Computed values

Formula	Space group	System	experiment	Functional	Volume [Å³ per atom]
Ti2Si2N4SO	Cm	ε_biax = -1.5% in the (001) plane	-	PBE	13
L10 TiGa	P4/mmm	-1.2% biaxial strain in the (001) plane	-	r2SCAN	15
TaTiC2	P-6m2	-	-	SevenNet-l3i5 (machine-learned potential)	13
Mo3TiN4	P-6m2	ε_biax = -0.75% in the (0001) plane	-	PET-OMat-S (machine-learned potential)	10
Hf2Zr2Si3Ge	Pm	+1.2% biaxial strain in the (001) plane	-	PET-MAD-S 1.6 (machine-learned potential)	18
Cr3As2Sb	Pm	-	-	PBE	17
ordered Zr0.25Hf0.75Si	Cmc21	-	-	MACE-MPA-0 (machine-learned potential)	17
Fe2O3 (iron sesquioxide)	R-3c	-	Fe2O3 (C2/c): volume = 10.07 Å³/atom (293 K, diffraction)	SevenNet-0 (machine-learned potential)	11
VTiHfN3	I4mm	-	-	PBEsol	10
Ge2SiN4	Cc	+3% biaxial strain in the (100) plane	-	PET-MAD-S 1.6 (machine-learned potential)	11
MgCoO2	Pmn21	+1% biaxial strain in the (010) plane	-	PET-OMat-S (machine-learned potential)	12
InAgCs2I6 double perovskite	-	-	-	PBE	43